Calculated properties

| Crystal | Symmetry | System | Functional | Volume [Å³/atom] | observed |
|---|---|---|---|---|---|
| Cd2 Se1 Te1 | R3m, No. 160 | - | DFT-PBE | 33.0 | - |
| Br5 Co1 Cs3 | I4/mcm, No. 140 | biaxially strained by -1% in the (001) plane | SevenNet-0 (machine-learned potential) | 41.1 | unstrained Br5 Co1 Cs3 (I4/mcm): volume = 37.39 Å³/atom (diffraction) |
| rock-salt hafnium mononitride | Fm-3m, No. 225 | - | DFT-PBEsol | 11.4 | volume = 11.53 Å³/atom (diffraction) |
| Co1 Pd3 Si4 | Pm, No. 6 | - | DFT-PBE | 14.2 | - |